First-principles data

B₂NP (space group P3m1) | LDA | softest optical mode frequency at q = 0 (negative if unstable): 278.6 1/cm
HfZr3Si2Ge2 (space group Pm) | PBE | formation energy: -0.84 eV per atom
BePdF₆ (space group R3̄), -3.6% biaxial strain in the (0001) plane | WC (remark: doubtful) | me*: 3.15 m_0
Si2N2O (space group Cmc21), -1.2% biaxial strain in the (001) plane | PET-OMat-S (machine-learned potential) | strain-induced change in total energy: 3.748 meV atom⁻¹ | average of the two in-plane principal stresses (tension taken as positive): -3.709 GPa
ScLaBiFeO6 (space group R3), -1.5% uniaxial strain along [0001] | r2SCAN (remark: not the ground state) | highest spin moment of any atom: 3.860 μ_B | strain-induced change in total energy: 1.152 meV atom⁻¹ | uniaxial stress (+ tensile, − compressive): -1.945 GPa
MnPt₂CoB₂ (space group Cm), +3.6% biaxial strain in the (001) plane, other dimensions held | PBEsol | mean distance to the closest neighbouring atom: 2.129 Å | d_min(B–first shell): 1.945 Å | maximum first-shell bond length around boron: 1.945 Å
TiSiC₂ (space group P3m1), on the lattice of ZrSiC2 | GW (G₀W₀@PBE) | calculated smallest direct gap: 1.754 eV
InGaSeS (space group P3m1), at 1 GPa | PBE+D3(BJ) | dilatation ΔV/V: -2.999 %
CdIn₂S₄ (space group I4̄) | vdW-DF-cx | atomic volume: 25.0 Å3/atom [experiment: CdIn2S4 (Fd-3m): volume = 22.48 Å³/atom (diffraction)]
Pt₂Ni₂GeSi₃ (space group Pm), +2% biaxial strain in the (100) plane, other dimensions held | PBE | density of states N(E) averaged over approximately EF ± 0.2 eV: 0.292 states/eV per atom | strain-induced change in total energy: 11.36 meV atom⁻¹ | average of the two in-plane principal stresses (tension taken as positive): 6.117 GPa
ordered Mo₀.₇₅W₀.₂₅S₂ (space group Imm2), +0.5% uniaxial strain along [100] | GFN1-xTB (tight binding) (remark: doubtful: it relaxed to a cell whose proportions differ from the given one's by over 8%) | me*: 0.82 m_0
Sb2S3, sheet, +2% uniaxial strain in its plane, at right angles to a shortest lattice vector, other dimensions held | LDA (remark: doubtful: the k-points may have missed a band edge, or a crossing of bands) | mh* (harmonic average over directions): 1.854 m_0